Computed values

Q: What does PET-OMat-S (machine-learned potential) give for SiGe (P-6m2) (-1% biaxial strain in the (10-10) plane)?
A: The average volume per atom is 21.6 Å^3/atom.

Task: estimate the r²SCAN+rVV10 result for cubic perovskite PbSnO3.
Answer: average volume per atom 13.4 Å^3/atom
Experiment gives PbSnO3 (Fd-3m) a volume of 15.39 Å³/atom (diffraction).

Task: estimate the DFT (r2SCAN) result for RbCeOSe (Pmm2).
Answer: average volume per atom 31.7 Å^3/atom

Q: What does SevenNet-0 (machine-learned potential) give for Pb2ZrSnO6 (P4/mmm)?
A: The average volume per atom is 14.5 Å^3/atom.

Q: What does DFT-PBE give for LaCo2GeSi (I4mm) (-0.75% biaxial strain in the (110) plane)?
A: The average volume per atom is 16.5 Å^3/atom.

Task: estimate the DFT-PBE result for Ag3Bi2SbS6 (P-3m1) (at 3 GPa).
Answer: average volume per atom 21.2 Å^3/atom

Q: What does PET-OMat-S (machine-learned potential) give for MnFePtCo (Pmmm)?
A: The average volume per atom is 11.5 Å^3/atom.

Task: estimate the DFT (r2SCAN) result for CoPd3Ge2Si2 (Pm).
Answer: average volume per atom 14.6 Å^3/atom

Task: estimate the DFT-PBEsol result for Pt3Zn3Sn2 (Pmm2).
Answer: average volume per atom 16.8 Å^3/atom

Q: What does SevenNet-l3i5 (machine-learned potential) give for CePbAl2O6 (R32)?
A: The average volume per atom is 11.1 Å^3/atom.

Q: What does PET-OMat-S (machine-learned potential) give for CsCl-type LiAg (+1% uniaxial strain along [110])?
A: The average volume per atom is 16.1 Å^3/atom.
When unstrained LiAg (Pm-3m) is measured, the volume is 15.90 Å³/atom (diffraction).

Q: What does rev-vdW-DF2 give for MoSeTe (P63mc)?
A: The average volume per atom is 22.8 Å^3/atom.

Q: What does DFT (LDA) give for Sn2GePb (Pm)?
A: The average volume per atom is 31.0 Å^3/atom.

Q: What does DFT-PBEsol give for Sr2MgWO6 (I4/m) (+1% biaxial strain in the (001) plane)?
A: The average volume per atom is 12.5 Å^3/atom.

Q: What does PET-MAD-S 1.6 (machine-learned potential) give for K2AgVS4 (Fddd)?
A: The average volume per atom is 26.1 Å^3/atom.
Experimentally, it has a volume of 26.18 Å³/atom (diffraction).

Task: estimate the DFT-PBE result for TaN (P63mc).
Answer: average volume per atom 13.2 Å^3/atom
Experiment gives TaN (P6/mmm) a volume of 11.28 Å³/atom (diffraction).

Task: estimate the optB88-vdW result for TiRuIrAl (P4mm).
Answer: average volume per atom 14.2 Å^3/atom

Q: What does DFT-PBE give for Hf5C2N3 (C2/m) (-4.5% biaxial strain in the (001) plane)?
A: The average volume per atom is 11.3 Å^3/atom.

Q: What does PW91 give for TiSi (Fm-3m)?
A: The average volume per atom is 16.6 Å^3/atom.

Task: estimate the PET-MAD-S 1.6 (machine-learned potential) result for SrAl4 (I4/mmm) (-3% uniaxial strain along [001]).
Answer: average volume per atom 21.9 Å^3/atom

Task: estimate the DFT (r2SCAN) result for beta-tin Si (I41/amd).
Answer: average volume per atom 15.3 Å^3/atom
In experiments on Si (Fd-3m), the volume is 20.02 Å³/atom (298 K, diffraction).

Task: estimate the PET-OMat-S (machine-learned potential) result for SnSi7C4Ge4 (P3m1) (+0.8% biaxial strain in the (0001) plane).
Answer: average volume per atom 16.6 Å^3/atom

Q: What does DFT-PBEsol give for Zr2P (P-62m)?
A: The average volume per atom is 18.1 Å^3/atom.

Q: What does Buckingham (force field) give for brookite TiO2 (Pbca) (+0.5% biaxial strain in the (001) plane)?
A: The average volume per atom is 10.6 Å^3/atom.
As measured, unstrained TiO2 (Pbca) has a volume of 10.72 Å³/atom (diffraction).

Q: What does MS2 give for L10 AuCu?
A: The average volume per atom is 14.3 Å^3/atom.
Experiment gives it a volume of 14.39 Å³/atom (diffraction).

Task: estimate the DFT-PBE result for Co2Ni2CuPd (P3m1).
Answer: average volume per atom 12.0 Å^3/atom

Q: What does PET-OMAD-S (machine-learned potential) give for Ba2CaWO6 (I4/m) (+1.2% biaxial strain in the (110) plane)?
A: The average volume per atom is 14.9 Å^3/atom.
Measurements on unstrained Ba2CaWO6 (I4/m) find a volume of 14.81 Å³/atom (diffraction).

Task: estimate the DFT-PBE result for Mg4SiGe (R-3m) (+0.8% biaxial strain in the (0001) plane).
Answer: average volume per atom 22.0 Å^3/atom

Task: estimate the DFT-PBEsol result for FeNi2 (Fmmm).
Answer: average volume per atom 10.6 Å^3/atom

Q: What does DFT (LDA) give for ScGa2AlO6 (R3) (-1.5% biaxial strain in the (0001) plane)?
A: The average volume per atom is 9.4 Å^3/atom.

Q: What does PET-MAD-S 1.6 (machine-learned potential) give for Sn2Ge2STe3 (Cm) (+2% biaxial strain in the (010) plane)?
A: The average volume per atom is 29.5 Å^3/atom.

Q: What does DFT (r2SCAN) give for Hf4Co7Ge6 (Im-3m)?
A: The average volume per atom is 13.8 Å^3/atom.